{"formula": "monoclinic NaN3", "xc": "vdW-DF-C09", "volume [A^3/atom]": 14}
{"formula": "NaCl-type ScS", "case": "+1% biaxial strain in the (111) plane", "xc": "PBEsol", "volume [A^3/atom]": 17, "experiment": "unstrained ScS (Fm-3m): volume = 17.23 Å³/atom (diffraction)"}